Calculated properties

Calculations on the (11-20) surface of GaAlP2 (R-3m) (9.6 Å film) with PET-OMAD-S (machine-learned potential) yield a γ_surf of 1.0 J/m2. Calculations on niobium at the titanium position (Nb_Ti) (site 2 of 3) in MgTi5Ni6 (C2/m) (1-in-10 replacement) with DFT-r2SCAN yield a DOS near EF (about ±0.4 eV) of 0.884 states/eV per atom. Calculations on ordered In0.5Ga0.5P0.5As0.5 (Pmm2) with DFT-HSE06 yield a cell volume per atom of 24 Å³/atom. With BEEF-vdW, we obtain for SiS2 (C2/c) a cell volume per atom of 28 Å³/atom. As measured, SiS2 (I-42d) has a volume of 21.34 Å³/atom (diffraction). With DFT-PBEsol, we obtain for ordered Na0.5Li0.5NbSe2 (P-3m1) (remark: without LO-TO splitting) a highest optical phonon frequency at Γ of 372 cm⁻¹. Calculations on Cs2SnBr4I2 (I4/mmm) with DFT-PBEsol yield a K0 of 11 GPa. With DFT-r2SCAN, we obtain for oxygen at the nitrogen position (O_N) (site 1 of 8) in ordered Sc0.25In0.25Al0.5N (P3m1) (1-in-32 replacement) (remark: doubtful) a substitution energy E_sub of -2.1 eV. Calculations on a (101)-oriented Mg5Au4Ge surface (P4/mmm) (9.5 Å thick layer) with HISS (remark: doubtful: it includes the strain energy of another functional's geometry) yield a γ_surf of 1.0 J/m2. Calculations on the (100) surface of Zr2AuGe2 (P4/mbm) (10.2 Å film) with HISS yield a DOS near EF (about ±0.2 eV) of 0.482 states/eV per atom. With DFT-PBEsol, we obtain for a neutral germanium vacancy (V_Ge) (site 3 of 3) in Ge5Si7 (P2) (supercell size: 48 atoms, chemical potential limit: Ge-rich) a formation energy of 3.3 eV. Calculations on Al3B5P5As3 (P3m1) with DFT-r2SCAN yield a lattice parameter a of 3.483 Å and a c of 23.74 Å. With DFT-HSE06, we obtain for a (100)-oriented slab of Pd4Au4Bi (~9 Å thick, indexed on the ordered crystal's axes) a workfunction of 4.6 eV. With DFT-r2SCAN, we obtain for a (010)-oriented Mg2ZrIr3 surface (Cmmm) (13.4 Å thick layer) a γ_surf of 2.3 J/m2. With DFT-PBEsol, we obtain for a (100)-oriented CsHO surface (Pnma) (11.0 Å thick layer) an electron affinity (EA) of 0.8 eV. Calculations on Ba2SrIrO6 (C2/m) with revTPSS yield a magnetization M of 0.3 Bohr magnetons per atom. Calculations on vanadium at the chromium position in Y2CrMoCSi2 (Cm) (1-in-4 replacement) with MACE-MPA-0 (machine-learned potential) yield a substitution energy E_sub of -0.1 eV.